Computed values

Q: What does r2SCAN give for Sr4Ca2SnGeSe8 [C2/m]?
A: The average distance from the Se site to its 6 nearest neighbors is 3.053 Å.

Q: What does r2SCAN give for orthorhombic V3Fe4Ga [Pmmm, orthorhombic] (remark: doubtful; without LO-TO splitting)?
A: The highest-frequency Γ mode without LO–TO splitting is 293 cm-1.

Q: What does PBEsol give for Ag15P4S16Cl3 [I-43d] (-3% biaxial strain in the (110) plane) (remark: without LO-TO splitting)?
A: The highest-frequency Γ mode without LO–TO splitting is 540 cm-1.

As measured, MgMoN2 (P63/mmc) has a volume of 9.68 Å³/atom (298 K, diffraction).
Q: What does PET-OMAD-S (machine-learned potential) give for MgMoN2 [P-6m2]?
A: The volume is 10 Å3/atom.

Task: estimate the PBEsol result for CaLaGdCu6 [P63/mmc].
Answer: N(E) within ~0.4 eV of E_F 0.710 states/eV per atom, spin polarization near E_F -14.09 %, Γ-point frequency of the computational cell's topmost phonon branch 229.8 cm-1 and largest single-site spin moment (m_max) 7.034 μ_B

Task: estimate the r2SCAN result for orthorhombic Ba4AgAuO6 [Cmcm, orthorhombic] (at p = 20 GPa).
Answer: CBM effective mass 0.97 m0

Q: What does PBEsol give for orthorhombic HfTiMn3Ge4 [Fmm2, orthorhombic]?
A: The density ρ is 8.743 g cm⁻³, the mean nearest-neighbour distance is 2.504 Å, the a-axis length is 5.017 Å, the unit cell dimension b is 8.681 Å, the c-axis lattice parameter is 11.89 Å and the average distance from the Ti site to its 15 nearest neighbors is 2.931 Å.

Task: estimate the PBEsol result for orthorhombic Na2ThF6 [Immm, orthorhombic].
Answer: bulk modulus B_0 45 GPa

Q: What does LDA give for Ca2BiI [P4/mmm]?
A: The computed E_gap is 0.0 eV.

Task: estimate the PBEsol result for Sr3NiN2O [P4/mmm] (+1.5% biaxial strain in the (001) plane, other dimensions held).
Answer: magnetization M 0.0 μ_B/atom

Q: What does optB88-vdW give for hexagonal MgHfTe2 [P63/mmc, hexagonal]?
A: The volume is 26 Å3/atom.

Task: estimate the r2SCAN result for tetragonal Nb3Si2 [P4/mbm, tetragonal] (at p = 10 GPa).
Answer: computed E_gap 0.0 eV

Task: estimate the SCAN+rVV10 result for tetragonal Cd2Be3Te5 [I-4m2, tetragonal] (remark: doubtful: it includes the strain energy of another functional's geometry).
Answer: ΔH_f -0.4 eV atom⁻¹

Task: estimate the MACE-MPA-0 (machine-learned potential) result for LiLa2NbO6 [R3].
Answer: lowest ω_opt(Γ) (< 0 if imaginary) 91.00 cm-1

Task: estimate the AM05 result for tetragonal Ir2Si [I4/mmm, tetragonal] (in the unit cell of Pt2Si).
Answer: N(E) within ~0.2 eV of E_F 0.848 states/eV per atom and average v_F 6.343 10⁵ m/s

Q: What does HSE06 give for monoclinic CaCoGe [C2/m, monoclinic] (at p = 6 GPa)?
A: The transverse sound velocity v_t of the polycrystalline aggregate is 2.887 km/s and the Θ_D (elastic) is 363.8 K.

Q: What does HSE06 give for orthorhombic CaMgTi4O10 [Amm2, orthorhombic]?
A: The maximum first-shell bond length around oxygen is 2.138 Å.

Task: estimate the LDA result for tetragonal ordered Mg0.5Zn0.5S [P-4m2, tetragonal] ((001)-plane biaxial strain: +0.75%).
Answer: volume 20 Å3/atom

Q: What does r2SCAN give for monoclinic Pd3Cu7 [C2/m, monoclinic] (under uniaxial strain of -2.4% in the [001] direction)?
A: The maximum first-shell bond length around copper is 2.681 Å and the mean transverse normal strain is 0.780 %.

Task: estimate the PET-MAD-S 1.6 (machine-learned potential) result for rhombohedral Sr3Sn2GeF18 [R32, rhombohedral].
Answer: volume 16 Å3/atom

Q: What does r²SCAN+D3(BJ) give for orthorhombic NbW3S4Se4 [Imm2, orthorhombic] (under uniaxial strain of +2% in the [001] direction)?
A: The a-axis length is 3.259 Å, the unit cell dimension b is 25.31 Å, the c-axis lattice parameter is 5.779 Å, the density ρ is 7.583 g cm⁻³, the mean nearest-neighbour distance is 2.461 Å and the shortest Nb–X distance (X in the first shell) is 2.454 Å.

Task: estimate the r2SCAN result for monoclinic ordered Ge2.5Si1.5C3 [Cm, monoclinic] (biaxially strained by +2% in the (001) plane, cell otherwise fixed).
Answer: N(E) within ~0.4 eV of E_F 0.076 states/eV per atom and direction-averaged in-plane stress σ_ip (positive for tension) 6.893 GPa

Task: estimate the BLYP result for cubic Au2Ge [Fm-3m, cubic] (in the unit cell of Au2Si).
Answer: single-crystal elastic constant C44 6.01 GPa, isotropic Poisson ratio (VRH) 0.465, polycrystalline P-wave velocity 2.987 km/s, transverse sound velocity v_t of the polycrystalline aggregate 0.768 km/s and Θ_D (elastic) 95.97 K

Q: What does PBE+U give for orthorhombic MnBi2Ta2O9 [Cmc21, orthorhombic]?
A: The largest single-site spin moment (m_max) is 4.630 μ_B.

Q: What does r2SCAN give for cubic KHgF3 [Pm-3m, cubic]?
A: The computed minimum direct band gap is 3.852 eV.

Task: estimate the r²SCAN+rVV10 result for monoclinic HfVS3Se [Pm, monoclinic].
Answer: volume 21 Å3/atom

Task: estimate the SevenNet-0 (machine-learned potential) result for rhombohedral Sr8Ir4Fe3Co [R3m, rhombohedral] (remark: without LO-TO splitting).
Answer: highest-frequency Γ mode without LO–TO splitting 197 cm-1

Task: estimate the RPA@r²SCAN result for rhombohedral In2S2Se [R-3m, rhombohedral].
Answer: ΔH_f -0.7 eV atom⁻¹

Task: estimate the HSE06 result for trigonal Ga4NAs3 [P3m1, trigonal].
Answer: N(E) within ~0.2 eV of E_F 0.041 states/eV per atom

Q: What does r²SCAN+D3(BJ) give for Cu3Al2GaSe6 [C2] (remark: doubtful: the cells may differ in a second way, such as a distortion that only some of them made, so their differences needn't come from the stated change)?
A: The CBM effective mass is 0.25 m0.

Q: What does r2SCAN give for rhombohedral VMnCo4Ga2 [R-3m, rhombohedral]?
A: The volume is 12 Å3/atom.

Q: What does MACE-MPA-0 (machine-learned potential) give for trigonal In4N2PAs [P3m1, trigonal]?
A: The volume is 21 Å3/atom.